{"compound": "Bi4S3Te3", "space_group": "No. 12", "system": "free-standing 2D crystal, 2 layers thick", "method": "PBE+D3(BJ)", "remark": "doubtful: the gap is so narrow that the bands may be crossed or inverted", "calculated direct band gap [eV]": 0.169, "experiment": "bulk Bi2Te1.5S1.5 (alloy, R-3m): band gap 0.2 eV (ARPES at 10-80 K)"}
{"compound": "2H-Ag(11-20) slab", "system": "slab thickness = 5.9 Å", "method": "PBE", "γ_surf [J/m2]": 0.89, "experiment": "Ag (Fm-3m): mean surface energy 1.12 J/m² (solid at melting point)"}
{"compound": "rutile SnO2", "space_group": "No. 136", "system": "neutral vacancy on the O sublattice (V_O), oxygen-rich, 24 atoms/cell", "method": "MACE-MPA-0+D3(BJ) (machine-learned potential)", "formation energy [eV]": 4.63}
{"compound": "Sn2S2SeTe", "space_group": "P3m1", "system": "neutral Se vacancy, 24-atom cell", "method": "RPBE+D3", "mean density of states in a window of roughly ±0.4 eV centred on E_F [states/eV per atom]": 0.261}
{"compound": "WMoSSe3", "space_group": "No. 156", "system": "neutral S antisite on the W site (S_W), simulation box of 24 atoms", "method": "HSE06", "calculated HOMO-LUMO gap [eV]": 0.195}
{"compound": "AuTl2", "space_group": "No. 140", "method": "RPBE+D3", "mean density of states in a window of roughly ±0.4 eV centred on E_F [states/eV per atom]": 0.425}
{"compound": "PbSnTe2", "space_group": "P-1", "method": "PBE", "cell length a [Å]": 4.588, "lattice constant b [Å]": 7.947, "c [Å]": 7.956}
{"compound": "Fe3Co", "space_group": "Cmmm", "system": "(010) surface, 5.9 Å film", "method": "PBEsol", "spin polarisation near the Fermi level [%]": -47.19, "largest local spin magnetic moment μ_spin [μB]": 2.643}
{"compound": "alpha-quartz SiO2(0001) slab", "system": "slab thickness = 9.1 Å", "method": "PBE", "remark": "doubtful: it includes the strain energy of another functional's geometry", "γ_surf [J/m2]": 2.29, "experiment": "SiO2 (quartz, P3121): mean surface energy 0.78 J/m² (powder)"}
{"compound": "Pb4SnSe5", "space_group": "No. 139", "method": "SevenNet-l3i5 (machine-learned potential)", "remark": "without LO-TO splitting", "highest phonon wavenumber at q = 0 (without LO–TO splitting) [1/cm]": 135, "experiment": "Pb0.8Sn0.2Se (alloy, Fm-3m): highest zone-centre phonon 49 cm⁻¹ (film, 300 K, infrared reflectance)"}
{"compound": "Ge3Sn", "space_group": "No. 11", "method": "PBEsol", "volume [Å³/atom]": 25.7}
{"compound": "4H-SnS2", "system": "free-standing 2D crystal, 2 layers thick", "method": "HSE06", "calculated VBM–CBM gap [eV]": 2.29, "experiment": "bulk SnS2 (4-layer polytype, P63mc): band gap 2.22 eV (optical absorption)"}
{"compound": "OsO3", "space_group": "Pm-3m", "system": "H substituting for O, 1 in 24", "method": "r2SCAN", "remark": "doubtful", "energy of substitution [eV]": 2.56}
{"compound": "wurtzite MgO", "space_group": "P63mc", "system": "(10-10) surface, 5.7 Å film", "method": "PBEsol", "ionisation energy [eV]": 5.62, "experiment": "MgO (Fm-3m): ionisation energy 9.1 eV (UPS)"}
{"compound": "CdO(100) slab", "space_group": "No. 136", "system": "slab thickness = 6.1 Å", "method": "SevenNet-l3i5 (machine-learned potential)", "γ_surf [J/m2]": 0.45, "experiment": "CdO (Fm-3m): mean surface energy 0.5 J/m² (rough surface enthalpy from heat of dissolution of powder, heat of solution calorimetry)"}
{"compound": "GeSi3(11-20) slab", "space_group": "No. 160", "system": "11.6 Å thick hydrogen-passivated film", "method": "r²SCAN+rVV10", "EA [eV]": 3.58}
{"compound": "CsRb3H4", "space_group": "Pm-3m", "system": "K substituting for Cs, 1 in 4", "method": "HSE06@PBE", "calculated largest energy gap near the Fermi level [eV]": 3.526, "calculated HOMO-LUMO gap [eV]": 3.526}
{"compound": "Si5C(100) slab", "space_group": "No. 119", "system": "7.1 Å thick hydrogen-passivated film", "method": "PBE", "remark": "doubtful: it includes the strain energy of another functional's geometry", "excess energy per unit surface area vs. the bulk and free H2 molecules [J/m2]": -0.418}
{"compound": "Hf3TaC2N2", "space_group": "R-3m", "system": "Zr substituting for Hf (next to 6 N), 1 in 12", "method": "SevenNet-l3i5 (machine-learned potential)", "energy of substitution [eV]": 0.30}
{"compound": "LiMg2Mn3O8", "space_group": "R3m", "method": "WC", "mean density of states in a window of roughly ±0.4 eV centred on E_F [states/eV per atom]": 0.224, "spin polarisation near the Fermi level [%]": -82.83, "largest local spin magnetic moment μ_spin [μB]": 2.201}
{"compound": "SnPtSe4", "space_group": "No. 12", "system": "free-standing 2D crystal, 1-layer-thick film", "method": "vdW-DF", "cleavage energy [J/m2]": 0.24}
{"compound": "TiCuAl2", "space_group": "P4/mmm", "method": "LDA", "mean density of states in a window of roughly ±0.4 eV centred on E_F [states/eV per atom]": 0.476}
{"compound": "Sn2SiGe3", "space_group": "No. 156", "system": "neutral vacancy on the Si sublattice (V_Si) (next to 4 Sn), 36-atom supercell, referenced to the pure elements", "method": "WC", "remark": "doubtful: it includes the strain energy of another functional's geometry", "formation energy [eV]": 0.82}
{"compound": "K2ClI(11-20) slab", "space_group": "No. 166", "system": "slab thickness = 4.5 Å", "method": "HSE06@PBE", "calculated VBM–CBM gap [eV]": 4.88}